Computed values

Calculations on La3ZnN3 [P4/mmm] with PET-OMat-S (machine-learned potential) yield an E_f of -1.12 eV per atom.
Experiment gives CdAg (Pm-3m) a volume of 18.46 Å³/atom (diffraction). Calculations on CdAg [I41/amd] with PBEsol+D3(BJ) yield an average volume per atom of 17.3 Å3/atom.
Calculations on rhombohedral NaGeSb [R3m, #160] with MS1 yield a hole effective mass (harmonic mean over directions) of 0.329 m_0.
Calculations on B1 PbS (-2% (111) biaxial strain) with PET-OMAD-S (machine-learned potential) yield a strain energy per atom of 3.653 meV atom⁻¹ and a direction-averaged in-plane stress σ_ip (positive for tension) of -1.159 GPa.
With HSE06 hybrid DFT, we obtain for tetragonal Au2AgZn [P4/mmm, #123] (9 GPa) a mean density of states in a window of roughly ±0.2 eV centred on E_F of 0.232 states/eV per atom and an average band velocity magnitude at E_F of 12.47 10⁵ m/s.
With DFT (PBEsol), we obtain for rhombohedral Rb2ScGaBr6 [R-3, #148] a static relative permittivity of 16.9.
Calculations on Y2Se3 [C2/m] (+3% biaxial strain in the (001) plane) with HSE06 hybrid DFT yield a computed minimum direct band gap of 2.477 eV, a strain energy per atom of 13.64 meV atom⁻¹ and a direction-averaged in-plane stress σ_ip (positive for tension) of 2.412 GPa.
Calculations on hexagonal Zr3PtNi2Zn3 [P-62m, #189] with DFT-LDA yield a mean density of states in a window of roughly ±0.2 eV centred on E_F of 0.699 states/eV per atom.
With DFT (PBEsol), we obtain for Fe5Ni [P4/mmm] (+1.5% uniaxial strain along [001]) (remark: not the ground state) a lowest zone-centre optic mode frequency (negative when imaginary) of 81.90 1/cm.
Calculations on tetragonal CoPd7 [I4/mmm, #139] with PBEsol+SOC yield a mean density of states in a window of roughly ±0.2 eV centred on E_F of 1.502 states/eV per atom, a maximum spin magnetic moment on a single atom of 2.139 Bohr magnetons and a largest single-atom μ_orb (magnitude) of 0.136 Bohr magnetons.
Calculations on monoclinic AgSeO3 [P21/m, #11] (+4.5% (001) biaxial strain) with HISS yield a computed minimum direct band gap of 3.249 eV, a strain energy per atom of 20.45 meV atom⁻¹ and a direction-averaged in-plane stress σ_ip (positive for tension) of 5.251 GPa.
Calculations on monoclinic ordered Zn0.75Hg0.25Se [Cm, #8] with r2SCAN meta-GGA yield a m_e* of 0.09 m_0.
Calculations on monoclinic SiAs [C2/m] (at 6 GPa) with DFT-LDA yield an average volume per atom of 19.0 Å3/atom.
With PET-MAD-S 1.6+D3(BJ) (machine-learned potential), we obtain for triclinic ordered Mg0.5Zn0.5SiSb1.5P0.5 [P1, #1] ([001] axis strained by +1.6%, remaining dimensions unchanged) a lowest zone-centre optic mode frequency (negative when imaginary) of 61.77 1/cm.
Calculations on Ca2CuSnN [P4/mmm] with DFT (PBEsol) yield an E_f of -0.50 eV per atom.
With r2SCAN meta-GGA, we obtain for monoclinic RhCuTe4 [P2/m, #10] (under uniaxial strain of +1.6% in the [100] direction) a first-shell Cu bond distance (max.) of 3.117 Å and an average lateral strain of -0.185 %.